First-principles data

ordered W0.25Mo0.75Te2 (Imm2, orthorhombic), 4.5 GPa by HSEsol => calculated bandgap energy 0.9 eV
Ni3Ag3Sn2 (Pmm2) by rSCAN => D(E) averaged from about 0.2 eV below to about 0.2 eV above E_F 0.527 states/eV per atom
InBSb2 (P3m1, trigonal) by MACE-MPA-0 (machine-learned potential) (remark: without LO-TO splitting) => top zone-centre optical mode 496 cm-1
TlCrF5 (Pmn21) by r2SCAN => largest local spin magnetic moment μ_spin 2.880 Bohr magnetons
NbPt3S6Se2 (P2/m), at 6 GPa by PBE+D3(BJ) => largest Pt–ligand distance in the first coordination shell 2.545 Å, volumetric strain -9.092 %
IrPd2NiGe2 (P-4m2, tetragonal) by PBEsol => D(E) averaged from about 0.2 eV below to about 0.2 eV above E_F 0.377 states/eV per atom
ordered MnTe0.75Se0.25 (R-3m, rhombohedral), +1.5% strain along the [0001] axis, no transverse cell relaxation by PBEsol => largest local spin magnetic moment μ_spin 3.958 Bohr magnetons, strain energy per atom 0.993 meV per atom, longitudinal stress in uniaxial tension (+) or compression (−) 1.387 GPa
rock-salt HfC (Fm-3m), at 20 GPa by MACE-MPA-0 (machine-learned potential) (remark: without LO-TO splitting) => top zone-centre optical mode 450 cm-1
antiferrodistortive strontium titanate, under uniaxial strain of +1.5% in the [001] direction by PBEsol => average volume per atom 12 Å3/atom [experiment: unstrained SrTiO3 (I4/mcm): volume 11.84 Å³/atom (diffraction)]
half-Heusler TiNiGe (F-43m) by PBE => average volume per atom 15 Å3/atom
ordered Cd0.5Zn0.5SnO3 (R3, rhombohedral), under uniaxial strain of -1.5% in the [11-20] direction by LDA => average volume per atom 12 Å3/atom
W3AlC2 (P6_3/mmc, hexagonal) by LAK (remark: doubtful: it includes the strain energy of another functional's geometry) => ΔE_f 0.2 eV per atom
SrSnO3 (strontium stannate) (Pm-3m, cubic), 10 GPa by PBEsol => average volume per atom 13 Å3/atom [experiment: SrSnO3 (Pnma) at ambient pressure: volume 13.13 Å³/atom (diffraction)]
Fe3Co3S8 (R-3m, rhombohedral), ε_biax = +1.5% in the (0001) plane by PBE => cell parameter a 6.610 Å, c-axis length 16.42 Å, crystal density 4.816 g/cm^3, ⟨d_NN⟩ 2.174 Å, shortest S–neighbor distance in the first coordination shell 2.121 Å, largest S–ligand distance in the first coordination shell 2.312 Å
monoclinic cobalt metagermanate, nonmagnetic calculation by r2SCAN (remark: doubtful: two programs disagree under PBEsol) => ΔE vs. the FM-initialized calculation 1288 meV per Co atom
PbMnAs2 (R3m), at 4 GPa by PBE => net spin moment 0.9 Bohr magnetons per atom